gamma-LiFeO2
functional: r²SCAN+U
average volume per atom: 9 Å3/atom

Ru2Nb3O10 in Pna21
functional: r2SCAN
average volume per atom: 11 Å3/atom

ordered TiPtGe0.5Si0.5 in P-4m2
functional: r2SCAN
average volume per atom: 17 Å3/atom

AgZr6C3S6 in P-31m
functional: r2SCAN
average volume per atom: 19 Å3/atom

Ni2Ge in P63/mmc
functional: r2SCAN
average volume per atom: 12 Å3/atom

NaSrCaSiO4F in Fmmm
functional: r2SCAN
average volume per atom: 12 Å3/atom

Hf9Zr12N22 in P3m1
functional: r2SCAN
average volume per atom: 12 Å3/atom

Pb4PtIr3O14 in R-3m
functional: PBEsol
average volume per atom: 12 Å3/atom

TiB2O5 in P21/c
functional: r2SCAN
average volume per atom: 8 Å3/atom

NbO(PO4) in P21/c
functional: r2SCAN
average volume per atom: 15 Å3/atom
measured: NbO(PO4) (P4/n): volume = 11.97 Å³/atom (diffraction)

tetragonal BaTiO3 in P4mm
functional: r2SCAN
average volume per atom: 13 Å3/atom
measured: volume = 12.86 Å³/atom (diffraction)

BeMo2O4 in Pnma
functional: r²SCAN+U
average volume per atom: 11 Å3/atom

Cr7C5 in Pnma
functional: PBEsol
average volume per atom: 8 Å3/atom

Ba4La8Zn3FeO20 in P-42m
functional: r²SCAN+U
average volume per atom: 15 Å3/atom

La3BiO6 in R-3
functional: r²SCAN+rVV10
average volume per atom: 18 Å3/atom

ThCo3 in Pnma
functional: r2SCAN
average volume per atom: 16 Å3/atom

B8SbAs5P2 in Pm
functional: r2SCAN
average volume per atom: 14 Å3/atom

Lu2Co3Ga in R-3m
functional: r2SCAN
average volume per atom: 16 Å3/atom

Mg16TcAs7N24 in P1
functional: r²SCANh
average volume per atom: 12 Å3/atom

CaSc8SiS10 in P-1
functional: r2SCAN
average volume per atom: 20 Å3/atom

Ni5Pd4 in C2/m
functional: r2SCAN
average volume per atom: 13 Å3/atom

LiAgAl2S4 in I-4
functional: r2SCAN
average volume per atom: 21 Å3/atom

ZnGa2GeAsP3 in Cmc21
functional: r2SCAN
average volume per atom: 21 Å3/atom

Bi2O3 in Cmcm
functional: HSE06
average volume per atom: 19 Å3/atom
measured: Bi2O3 (P-421c): volume = 16.88 Å³/atom (diffraction)

Ta3Ge2C2 in P-3m1
functional: r2SCAN
average volume per atom: 14 Å3/atom

Bi2W4SeS7Cl6 in P3
functional: r2SCAN
average volume per atom: 25 Å3/atom

MgB2C2 in Pmc21
functional: r2SCAN
average volume per atom: 10 Å3/atom

Ba2VI6 in P21/c
functional: r²SCAN+U+rVV10
average volume per atom: 39 Å3/atom

Au8Ge7P9 in Pc
functional: r2SCAN
average volume per atom: 20 Å3/atom

ZrNi4In in F-43m
functional: r2SCAN
average volume per atom: 13 Å3/atom

InZr2N2 in P4/nmm
functional: HSEsol
average volume per atom: 15 Å3/atom

La23RuO26(O2)11 in Pm
functional: r2SCAN
average volume per atom: 15 Å3/atom